Computed values

## B2C2Lu (space group I4/mcm, no. 140)
OFR2 results
atomic volume: 9.7 Å^3/atom
lab value: B2C2Lu (P4/mbm): volume = 9.76 Å³/atom (diffraction)

## Pt3Al (space group I4/mcm)
r2SCAN+SOC results
atomic volume: 14.7 Å^3/atom

## GaHfRh6 (space group P4/mmm, no. 123)
DFT (PBEsol) results
atomic volume: 14.2 Å^3/atom

## C2N3Nb4V (space group P-6m2, no. 187)
r2SCAN meta-GGA results
atomic volume: 10.7 Å^3/atom

## AgLuO (space group P4/nmm, no. 129)
DFT (PBEsol) results
atomic volume: 17.0 Å^3/atom

## BaCaGe2Zn2 (space group P-3m1, no. 164)
r2SCAN meta-GGA results
atomic volume: 24.4 Å^3/atom

## BiClI5In2K (space group P1, no. 1)
PET-MAD-S 1.6 (machine-learned potential) results
atomic volume: 44.7 Å^3/atom

## antiperovskite Ca3SnO (space group Pm-3m), -0.75% biaxial strain in the (111) plane
optB88-vdW results
atomic volume: 21.9 Å^3/atom
lab value: unstrained Ca3SnO (Pm-3m): volume = 22.59 Å³/atom (diffraction)

## SSe2Sn6Te3 (space group C2, no. 5)
r2SCAN meta-GGA results
remark: doubtful: the cells may differ in a second way, such as a distortion that only some of them made, so their differences needn't come from the stated change
atomic volume: 30.2 Å^3/atom

## InS3Si (space group P-31m, no. 162), under biaxial strain of +1% in the (0001) plane
PET-MAD-S 1.6+D3(BJ) (machine-learned potential) results
atomic volume: 21.9 Å^3/atom

## AuZr (space group P4/nmm, no. 129)
r2SCAN meta-GGA results
atomic volume: 19.9 Å^3/atom

## LiRhSe2 (space group P-3m1, no. 164)
MS2 results
atomic volume: 17.9 Å^3/atom

## CaTiF6 (space group R-3)
DFT (PBEsol) results
atomic volume: 17.4 Å^3/atom
lab value: CaTiF6 (R-3m): volume = 16.99 Å³/atom (diffraction)

## Co2Ti2Y (space group Fmmm, no. 69)
BEEF-vdW results
atomic volume: 17.1 Å^3/atom

## BaS3Y2 (space group P-3m1, no. 164)
SevenNet-l3i5 (machine-learned potential) results
atomic volume: 24.4 Å^3/atom

## AuF6Li (space group R-3, no. 148)
r2SCAN meta-GGA results
atomic volume: 12.1 Å^3/atom

## AlAs3In3Sb (space group Amm2, no. 38)
PET-OMat-S (machine-learned potential) results
atomic volume: 29.7 Å^3/atom

## MgSc2GeO6 (space group P-3m1), -0.8% biaxial strain in the (0001) plane
GAM results
atomic volume: 12.9 Å^3/atom

## AgLaF4 (space group P4/mmm)
DFT (PBEsol) results
atomic volume: 15.6 Å^3/atom

## Ta2Si3C4Ge (space group I-4m2)
TM results
atomic volume: 13.4 Å^3/atom

## TiSnS2Se2 (space group Pm), at 2 GPa
HSE06+D3(BJ) results
atomic volume: 20.6 Å^3/atom

## BeS (space group P42/mnm), +0.5% uniaxial strain along [001]
DFT (PBEsol) results
atomic volume: 14.8 Å^3/atom

## Ag2SrY (space group P4/mmm, no. 123)
optB88-vdW results
atomic volume: 25.7 Å^3/atom

## Ga2SSi (space group I-42d, no. 122), [100] axis strained uniaxially by +2%
DFT-LDA results
atomic volume: 20.9 Å^3/atom